Computed values

tetragonal RuCo2NiSi8 (space group #123) by SevenNet-l3i5 (machine-learned potential) -> volume 13.5 Å³/atom
orthorhombic ordered Ta0.5Nb0.5N (space group #44), biaxially strained by +1.5% in the (001) plane by DFT-LDA -> volume 10.7 Å³/atom
rhombohedral ordered Sn0.2Si0.8C (space group #160) by SevenNet-l3i5 (machine-learned potential) -> volume 11.6 Å³/atom
trigonal Li2HgGa2As (space group #156) by PET-OMAD-S (machine-learned potential) -> volume 18.8 Å³/atom
rhombohedral BiSbSeTe2 (space group #160), uniaxial [0001] strain of +1.2% by DFT-LDA -> volume 30.5 Å³/atom
corundum-type In2O3 by DFT (PBE) -> volume 13.3 Å³/atom; vs experiment: volume 12.61 Å³/atom (diffraction)
tetragonal ordered SrHf0.5Zr0.5O3 (space group #127) by DFT-LDA -> volume 13.2 Å³/atom
tetragonal ordered CuMnAs0.5Sb0.5 (space group #99) by PET-OMat-S (machine-learned potential) (remark: not the ground state) -> volume 15.0 Å³/atom
monoclinic ordered PbSe0.5Te0.5 (space group #6), biaxially strained by -1.5% in the (010) plane by GFN1-xTB (tight binding) -> volume 27.8 Å³/atom
monoclinic TiTaAl6 (space group #12), biaxially strained by +2% in the (001) plane by PET-OMat-S (machine-learned potential) -> volume 16.3 Å³/atom
RuO4 (space group C2/c), -1.5% biaxial strain in the (100) plane by DFT-LDA -> volume 12.7 Å³/atom
tetragonal ordered Mo0.5W0.5O3 (space group #123), biaxially strained by +1.5% in the (001) plane by DFT-LDA -> volume 13.8 Å³/atom